Simulation summary

InFeMn₂ [No. 123] by PBEsol -> calculated bandgap 0.00 eV
CdZnLa₃ [No. 63] by r²SCAN -> D(E) averaged from about 0.4 eV below to about 0.4 eV above EF 1.069 states/eV per atom, highest phonon frequency at q = 0 for the cell used in the calculation 128.9 1/cm, energy relative to the composition-weighted average of La₃Zn₂ and La₃Cd₂ in their I4/mmm forms 18.09 meV/atom
Ni₂Y₂Te [No. 187] by LDA (VWN) -> D(E) averaged from about 0.2 eV below to about 0.2 eV above EF 1.190 states/eV per atom
Rb2Na2HgAs2 [R-3m] by evGW@r2SCAN -> calculated direct gap Eg,dir 1.826 eV
ordered MgSn₀.₅Ge₀.₅P₂ [No. 82] by PET-OMAD-S (machine-learned potential) (remark: without LO-TO splitting) -> highest optical phonon frequency at Γ 370 1/cm
GaAuS₂ [No. 122] by r²SCAN -> ΔHf -0.46 eV/atom
wolframite-type TaInO₄ by r²SCAN (remark: without LO-TO splitting) -> highest optical phonon frequency at Γ 823 1/cm; vs experiment: highest zone-centre phonon 829 cm⁻¹ (powder, Raman scattering)
In₂PbBaN₂ [No. 74] by PET-OMAD-S (machine-learned potential) -> average volume per atom 21.7 Å^3/atom
Heusler Co₂FeGe [No. 225] by HSE06 (remark: without LO-TO splitting) -> highest optical phonon frequency at Γ 253 1/cm
ordered ZnS₀.₆Se₀.₂Te₀.₂ [No. 160], +3% (101̄0) biaxial strain, out-of-plane dimension fixed by r²SCAN -> calculated bandgap 0.41 eV
CuAlSn2O6 [R3], at 16 GPa by SevenNet-0 (machine-learned potential) -> lowest Γ-point phonon frequency excluding acoustic modes (imaginary reported as negative) 90.75 1/cm
ZrIn6 [Fm-3m] by AM05 -> average volume per atom 24.7 Å^3/atom
ordered In₀.₂Ga₀.₈P₀.₆As₀.₄ [No. 160] by r2SCAN+rVV10 -> calculated direct gap Eg,dir 1.209 eV
GaTi₃B [No. 221] by LAK -> ΔHf -0.45 eV/atom
BiNO₂F₆ [No. 65], at 1.5 GPa by PBEsol+D3(BJ) -> lowest Γ-point phonon frequency excluding acoustic modes (imaginary reported as negative) -70.27 1/cm
ordered Mg₀.₅Cd₀.₂₅Zn₀.₂₅O [No. 115] by PBEsol+D3(BJ) -> conduction-band effective mass 0.24 m_0